Calculated properties

When HfVS4 in P-3m1, No. 164 (-1% biaxial strain in the (0001) plane) is calculated with PBE+D3(BJ), the lattice parameter a is 3.399 Å, the unit cell dimension c is 22.37 Å, the ρ is 5.309 g/cc, the mean distance to the closest neighbouring atom is 2.442 Å, the minimum first-shell coordination distance d_min of S is 2.387 Å and the longest center-to-vertex distance in the S coordination polyhedron is 2.496 Å.
When 4H-SiC in P63mc (started as P63mc) is calculated with PBEsol, the E_form is -0.27 eV per atom. Measurements on SiC (P63mc) find a formation enthalpy of -66.6 kJ/mol (4H).
When NiSi in Pmmn, No. 59 is calculated with PBEsol, the lattice parameter a is 2.966 Å, the length of lattice vector b is 3.253 Å, the unit cell dimension c is 4.686 Å, the ρ is 6.374 g/cc, the mean distance to the closest neighbouring atom is 2.340 Å and the minimum first-shell coordination distance d_min of Ni is 2.340 Å. In the lab, it shows a = 3.021 Å (synchrotron powder XRD, on the paper's own axes). In the lab, NiSi (B31 (MnP type), Pnma) shows a density of 5.86 g/cm³.
We ran PBEsol on ScInAl2N4 in I-4, No. 82 (-2.4% uniaxial strain along [001]) and found that its calculated energy gap is 2.52 eV.
When AlB2-type VB2 in P6/mmm, No. 191 is calculated with SCAN, the electronic DOS in a window of about ±0.2 eV centered on the Fermi energy is 0.369 states/eV per atom and the average Fermi velocity is 5.204 10⁵ m/s.
We ran r2SCAN on Y3AlP4 in Pm-3m, No. 221 and found that its ρ is 3.973 g/cc, its mean distance to the closest neighbouring atom is 2.794 Å, its lattice parameter a is 5.588 Å and its average distance from the Al site to its 6 nearest neighbors is 2.794 Å.
When Ti3Sb in Pm-3n, No. 223 is calculated with PBE, the atomic volume is 17.8 Å3/atom. In the lab, Ti3Sb (Pm-3n) shows a volume of 17.76 Å³/atom (diffraction).
We ran EAM (force field) on TaAg in Cmmm and found that its lowest ω_opt(Γ) (< 0 if imaginary) is 44.81 cm-1.
When WTi2ZrN4 in P2/m, No. 10 (on the lattice of CrTi2ZrN4) is calculated with PBEsol, the mean distance to the closest neighbouring atom is 2.102 Å and the average distance from the W site to its 6 nearest neighbors is 2.169 Å.
We ran optB88-vdW on W2Mo2S3Te5 in Pm (+1.5% uniaxial strain along [100]) and found that its electron effective mass is 0.72 m_0.
We ran LDA on Hf2ZrTiN4 in Cmmm (at 2 GPa) and found that its electronic DOS in a window of about ±0.2 eV centered on the Fermi energy is 0.348 states/eV per atom.
When Ta2MoHg in Fm-3m, No. 225 (at 8 GPa) is calculated with r2SCAN, the atomic volume is 17.1 Å3/atom.